MgGeO$_3$ (magnesium metagermanate) [R-3, no. 148], R-3 chemical order, 62% hetero-pairs by SevenNet-0 (machine-learned potential) => energy relative to the R-3 order with 25% unlike pairs 147.9 meV/atom
rutile molybdenum dioxide, (110) in-plane biaxial strain of -1.5% by TM => calculated band gap 0.00 eV
WMn$_2$ [Fd-3m, no. 227] by PBEsol => density of states within about 0.2 eV of the Fermi level 1.182 states/eV per atom
HgBe3S3Te [R3m] by PBEsol (remark: without LO-TO splitting) => highest zone-center phonon 622 cm⁻¹
Ga$_2$InAs$_2$Sb [P3m1, no. 156] by PBEsol => formation energy -0.16 eV per atom
Ta3Ir3Cu4 [P3m1] by MACE-MPA-0 (machine-learned potential) => lowest optical phonon at the zone centre (negative if imaginary) 22.10 cm⁻¹
SiC$_2$N$_4$ [Pn-3m, no. 224] by GW (G₀W₀@HSE06) => median energy of the optical transitions 9.917 eV
Ge$_9$Sn [I-4, no. 82] by optPBE-vdW => volume 25.3 Å³ per atom
ScCu$_2$Zn [P4/mmm, no. 123], P4/mmm chemical order, 67% hetero-pairs by PBEsol => calculated band gap 0.00 eV
SmCuO$_3$ [Pm-3m, no. 221] by SevenNet-0 (machine-learned potential) => volume 11.1 Å³ per atom
CsCdCoH6 [P312], at 3 GPa by HSE06 => lattice constant a 4.689 Å, lattice constant c 6.055 Å, density 4.470 g/cm³, mean distance to the nearest neighbour 1.717 Å
PbZnS$_2$O$_8$ [P-3, no. 147], lattice parameters set to BaZnS$_2$O$_8$ values by PBEsol => bulk modulus 36 GPa
Ba2ZnWO6 [Fm-3m] by AM05 (remark: doubtful) => hole mass (harmonic mean over directions) 0.830 m_e
rocksalt calcia by MS2 => volume 13.9 Å³ per atom; vs measured: volume = 13.95 Å³/atom (298 K, diffraction)
NaScAg$_2$Cl$_6$ [R3, no. 146] by optPBE-vdW (remark: doubtful) => electron effective mass 2.37 electron masses
Ti$_5$Ag$_3$ [P4/mmm, no. 123] by PBEsol => bulk modulus 121 GPa
CuMn$_2$Se$_4$ [C2/m, no. 12] by MACE-MPA-0 (machine-learned potential) => formation energy -0.39 eV per atom
Na$_2$AlNiO$_4$ [P2/m, no. 10], pressure: 4 GPa by HSE06 (remark: not the ground state) => largest spin moment on one atom 0.880 μB
In$_2$B$_2$PAs$_3$ [Cm, no. 8], (010) in-plane biaxial strain of -1.5% by r²SCAN => lattice constant a 13.52 Å, lattice constant b 3.797 Å, lattice constant c 6.653 Å, density 5.448 g/cm³, mean distance to the nearest neighbour 2.196 Å, shortest distance from In to its first shell of neighbours 2.494 Å
YRh$_4$Si$_6$ [I-42m, no. 121] by r²SCAN => calculated band gap 0.00 eV
BaCaAu$_2$As$_2$ [P-3m1, no. 164] by r²SCAN => lattice constant a 4.491 Å, lattice constant c 8.513 Å, density 8.055 g/cm³, mean distance to the nearest neighbour 2.836 Å
SnHgCu2Te4 [Aem2] by HSE06 => formation energy -0.27 eV per atom
PtPdFe$_3$ [I4mm, no. 107] by HSE06 => magnetic moment 1.93 μB per atom
Sn$_7$S$_5$Se$_2$ [R-3m, no. 166] by r²SCAN => formation energy -0.40 eV per atom
NaFeAlH$_6$ [P312, no. 149], (0001) in-plane biaxial strain of +1.5% by WC => electron effective mass 1.14 electron masses
NiCuH$_6$ [R-3, no. 148] by HSE06 => calculated band gap 0.00 eV
α-quartz silicon dioxide [P3$_2$21, no. 154], strained +4.5% in shear between [0001] and [11-20] by GLLB-SC => hole mass (harmonic mean over directions) 3.089 m_e
C$_6$H$_5$ClN$_2$ [P-1, no. 2] by HSE06+D3 => calculated smallest direct gap 3.562 eV
MgCd$_3$S$_2$Se$_2$ [Fmm2, no. 42] by revPBE0 => calculated band gap 2.97 eV
CsPrS$_2$ [R-3m, no. 166] by PBEsol => mean Fermi velocity 0.463 10⁵ m/s, spin polarisation near the Fermi level 100 %, largest spin moment on one atom 1.983 μB
SrPtH$_4$ [Immm, no. 71] by PET-OMat-S (machine-learned potential) => shear modulus (Hill average) 13.94 GPa, Young's modulus (Hill average) 37.23 GPa, Poisson's ratio (Hill average) 0.336, longitudinal speed of sound in a polycrystal 2.983 km/s, transverse speed of sound in a polycrystal 1.484 km/s, elastic Debye temperature 213.4 K
Y$_2$Co$_5$P$_2$ [P4/mmm, no. 123] by LDA => magnetic moment 0.00 μB per atom